First-principles data

Compound, Space group, System, Functional, Remark, Result, observed
NbRu2Al intermetallic, No. 225, -, HISS, -, density of states within about 0.4 eV of the Fermi level 0.011 states/eV per atom, -
BeTi, Pm-3m, "neutral Ti vacancy, 64-atom cell, Be-rich", HSE06, doubtful: it includes the strain energy of another functional's geometry, formation energy 2.71 eV, -
La8Bi3Te4Se, No. 166, "Sb substituting for Bi (Sb_Bi), substituted fraction x = 1/6", PET-OMat-S (machine-learned potential), -, substitution energy -0.58 eV, -
BaCaZn4O6, C2/m, -, rigid-ion Morse (force field), -, elastic Debye temperature 435.8 K, -
scandium chromium aluminum sulfide (ScCr2AlS6), No. 146, "Cd substituting for Al (Cd_Al), substituted fraction x = 1/4", r2SCAN, -, lattice constant a 6.180 Å; lattice constant c 16.67 Å; mean distance from the doped site to its 6 nearest neighbours 2.618 Å; change in volume per atom 1.419 %, -
ZnSn4, C2/c, "neutral Sn vacancy, 30-atom cell, Sn-rich", PBEsol, doubtful, formation energy 0.50 eV, -
Hf5Ti2C3N4, No. 160, "Ge substituting for C (Ge_C) (next to 3 Hf and 3 Ti), with 11.1% germanium", r2SCAN+SOC, "doubtful: the average over energy may be far from the value at the Fermi level itself, and can even change the other way", density of states within about 0.4 eV of the Fermi level 0.269 states/eV per atom, -
niobium vanadium oxide (NbVO5), No. 11, -, N12, -, hole mass (harmonic mean over directions) 2.288 m_e, -
GaGeSe, No. 166, "neutral Ge self-interstitial (Ge_i), 24-site supercell, all Δμ = 0 relative to the elemental phases", HSE06+D3(BJ), doubtful: it includes the strain energy of another functional's geometry, formation energy 3.10 eV, -
AsP3, -, "Pb substituting for As (Pb_As) in a sheet, substituted fraction x = 1/12", HSE06, -, lattice constant a 3.304 Å; lattice constant b 5.828 Å; height between the outermost atoms 2.024 Å; mean distance from the doped site to its 3 nearest neighbours 2.795 Å; change in area per atom -0.029 %, -
calcium tin selenide (Ca3SnSe4), No. 123, "(110) slab, thickness t = 8.8 Å", HSE03, -, electron affinity 2.93 eV, -
nickel gallium sulfide (Ni2GaS3), No. 9, "neutral S vacancy (V_S) (site 3 of 3), 36-atom simulation cell", rMS-RPBEl, -, density of states within about 0.4 eV of the Fermi level 0.816 states/eV per atom, -
In4GaAlAs6, C222, "Pb substituting for In (site 1 of 2), 1 in 8", MS-PBEl, doubtful: it includes the strain energy of another functional's geometry, substitution energy 1.14 eV, -
ZnSe (zinc selenide), No. 136, "Sb substituting for Se (Sb_Se), substituted fraction x = 1/16", PBEsol+D3(BJ), doubtful: it includes the strain energy of another functional's geometry, substitution energy 2.60 eV, -
Zr2Cu, I4/mmm, -, PET-MAD-S 1.6 (machine-learned potential), -, volume 19.3 Å³/atom, volume = 19.33 Å³/atom (diffraction)
LaRhSn3, I4mm, "neutral Sn vacancy (9-fold site), 25-atom cell, from the pure elements", r2SCAN, -, formation energy 1.62 eV, -
Rh5Sn3 intermetallic, No. 65, "Ag substituting for Rh (Ag_Rh) (next to 6 Rh and 6 Sn), substituted fraction x = 1/20", HSE06, -, density of states within about 0.4 eV of the Fermi level 0.315 states/eV per atom, -
In6PAs5, No. 8, -, SevenNet-0 (machine-learned potential), -, formation energy -0.23 eV/atom, -
scandium hafnium nitride (Sc3Hf5N8), No. 166, -, PBEsol, -, volume 11.3 Å³/atom, -
NaMnO4, P21/c, -, HISS, -, calculated widest gap near the Fermi level 3.674 eV; calculated gap between filled and empty levels 3.674 eV, -
magnesium yttrium copper germanide (Mg2YCu2Ge2), No. 166, -, MACE-MPA-0 (machine-learned potential), -, shear modulus (Hill average) 47.39 GPa; Young's modulus (Hill average) 116.0 GPa; elastic constant C11 156.8 GPa; elastic constant C12 47.25 GPa; elastic constant C13 35.85 GPa; elastic constant C33 98.63 GPa, -
copper tin chloride (Cu2SnCl6), No. 146, "nanosheet, 4 ML", HISS, -, mean electron effective mass 0.62 m_e, -
V8Ni intermetallic, No. 139, "neutral O at an interstitial site (O_i), 27-atom simulation cell", r2SCAN-L, -, density of states within about 0.4 eV of the Fermi level 1.060 states/eV per atom, -
Pd6Cu6In2Sn intermetallic, No. 12, -, r2SCAN, -, formation energy -0.26 eV/atom, -